DFT results

| Formula | Symmetry | Case | Functional | Remark | Result | experiment |
|---|---|---|---|---|---|---|
| Mg₂Hf₂Pt₄Sb₃As | C2, #5 | - | PBEsol | - | E_mix (ref. MgHfPt₂Sb₂ and MgHfPt₂As₂, both I-42d) 11.20 meV per atom | - |
| HfGa2-type TiAl₂ | - | nickel incorporated on the aluminum sublattice (next to 8 Al and 4 Ti), 1 in 16 | r²SCAN | - | density of states within about 0.4 eV of the Fermi energy 0.453 states/eV per atom | - |
| YbMnSb₂ | P4/nmm, #129 | neutral missing manganese atom, 32-atom cell, from the pure elements | MACE-MPA-0 (machine-learned potential) | - | formation energy -0.28 eV | - |
| orthorhombic YFeO3 | Pnma | (001) surface, 5.1 Å film | HSE06 | doubtful: the run may have ended in a false, metastable or unconverged electronic or spin state | calculated bandgap energy 1.56 eV | bulk YFeO3 (Pnma): band gap = 2.6 eV |
| Sr₃MgP | Pm-3m, #221 | - | AM05 | - | density of states within about 0.4 eV of the Fermi energy 0.894 states/eV per atom | - |
| WO₃ | P-42₁m, #113 | - | MS-PBEl | - | calculated maximum bandgap in the neighbourhood of the Fermi energy 1.440 eV; calculated energy separation between the highest filled and lowest empty states 1.440 eV | WO3 (phase not stated): band gap = 2.6 eV (direct) |
| NaPoSe2 | I41/amd | - | PET-MAD-S 1.6 (machine-learned potential) | - | bulk modulus 41 GPa | - |
| wurtzite CdS | P6₃mc, #186 | tungsten incorporated on the cadmium sublattice, 1 in 18 | HSE06 | doubtful | calculated maximum bandgap in the neighbourhood of the Fermi energy 2.113 eV; net spin magnetic moment per cell 0.250 Bohr magnetons; highest spin moment of any atom 0.202 Bohr magnetons | undoped CdS (P63mc): band gap = 2.42 eV |
| Ba₃Rh₂O₇ | I4/mmm, #139 | neutral missing oxygen atom (site 2 of 3), 24-atom cell, from the pure elements | PBEsol | doubtful | formation energy 3.03 eV | - |
| alpha-quartz GeO₂ | P3₁21, #152 | platinum incorporated on the germanium sublattice, 1 in 9 | TASK | - | net spin magnetic moment per cell 1.999 Bohr magnetons; highest spin moment of any atom 0.981 Bohr magnetons | - |
| HfMoGe | Pnma | (001) surface, 8.3 Å film | BEEF-vdW | doubtful: it includes the strain energy of another functional's geometry | surface energy 2.20 J/m² | - |
| (1 1 0) CaHf₄Zn₅ surface | P4/mmm, #123 | 9.4 Å film | HSEsol | doubtful: it includes the strain energy of another functional's geometry | surface energy 1.63 J/m² | - |
| AuZn2Ga | P4/mmm | (110) surface, 7.4 Å film | r²SCAN | doubtful | density of states within about 0.2 eV of the Fermi energy 0.277 states/eV per atom | - |
| LaRh₂Zn₅ | Immm, #71 | - | PET-MAD-S 1.6 (machine-learned potential) | - | lowest ω_opt(Γ) (< 0 if imaginary) 55.13 cm-1 | - |
| (1 0 0) Pd₄Au₂Cu₅ surface | C2/m, #12 | 19.2 Å film | optB88-vdW | - | vacuum work function 4.87 eV | - |
| PtAu₅Cu₆ | Immm, #71 | neutral missing copper atom (next to 6 Au, 4 Cu and 2 Pt), 36-atom cell | PBEsol | - | density of states within about 0.4 eV of the Fermi energy 0.272 states/eV per atom | - |
| Cs3Ag3P2 | R-3m | - | r²SCAN | - | E_f -0.41 eV/atom | - |
| SrFe₂O₆ | P-31m, #162 | - | HSE06 | - | calculated bandgap energy 2.42 eV | - |
| (0 0 1) LaBiO₄ surface | C2/c, #15 | 6.2 Å film | r2SCAN+D3(BJ)-ATM | - | surface energy 1.17 J/m² | - |
| In₃Al₅N₈ | Cm, #8 | neutral missing nitrogen atom (site 1 of 8), 48-atom cell | r²SCAN | - | mean radial displacement of the defect's first coordination shell (positive outward) -0.017 Å; largest displacement of a host atom 0.258 Å | - |
| PuO₂ | Fm-3m, #225 | neutral interstitial lithium, 24-atom cell | PBEsol | - | net spin magnetic moment per cell 33 Bohr magnetons; highest spin moment of any atom 3.874 Bohr magnetons | - |
| BeZn₄S₃Te₂ | R3m, #160 | - | PET-OMat-S (machine-learned potential) | - | E_f -0.57 eV/atom | - |
| AgCuGeSe₃ | Cc, #9 | - | r2SCAN+D3(BJ) | doubtful: it includes the strain energy of another functional's geometry | E_f -0.23 eV/atom | - |
| BeZnS₂ | Pna2₁, #33 | aluminum incorporated on the zinc sublattice, 1 in 8 | r2SCAN+D3(BJ) | - | substitutional energy 1.89 eV | - |